Simulation summary

| Compound | Space group | System | Functional | Calculated band gap [eV] | experimental value |
|---|---|---|---|---|---|
| CdInSbSe | R3m | - | hybrid DFT (HSE06) | 0.42 | - |
| In2AlN3 | P3m1 | - | M06-HF | 7.54 | - |
| chalcopyrite ZnSnAs2 | - | - | hybrid DFT (HSE06) | 0.67 | band gap = 0.73 eV (chalcopyrite, at Γ) |
| Y3Bi5O4 | C2 | on the lattice of Y3Sc5O4 | HSEsol | 0.00 | - |
| ScBa2TaO6 | Amm2 | on the lattice of ScPb2TaO6 | sX-LDA | 2.52 | unstrained ScBa2TaO6 (Fm-3m): band gap = 4.66 eV (powder, diffuse reflectance) |
| AuAs | P4/nmm | on the lattice of InAs | hybrid DFT (HSE06) | 0.00 | - |
| Ga4PSb3 | Cm | -0.8% biaxial strain in the (001) plane | DFT (LDA) | 0.00 | - |
| HgSnS | P21/m | - | r²SCANh+SOC | 0.00 | - |
| BeO | Pm-3n | at 15 GPa | PBE0 | 8.10 | BeO (P63mc) at ambient pressure: band gap = 10.6 eV |
| Zr3Ti3Ge2As | P-62m | +2% biaxial strain in the (0001) plane | HISS | 0.00 | - |
| Ir3Zn | P-6m2 | - | hybrid DFT (HSE06) | 0.00 | - |
| LuAl2N3 | Imm2 | - | hybrid DFT (HSE06) | 3.29 | - |
| MgBeSe2 | Cm | - | hybrid DFT (HSE06) | 3.70 | - |
| Gd2Co2Si5Ge | Amm2 | - | DFT (PBEsol) | 0.00 | - |
| ordered Ga0.75Al0.25N | P-43m | +1.6% uniaxial strain along [001] | DFT (LDA) | 2.28 | Ga0.75Al0.25N (alloy, P63mc): band gap = 3.95 eV (film, 106 nm, 300 K, spectroscopic ellipsometry) |
| NbNi3 | Pm-3n | - | MS1 | 0.00 | - |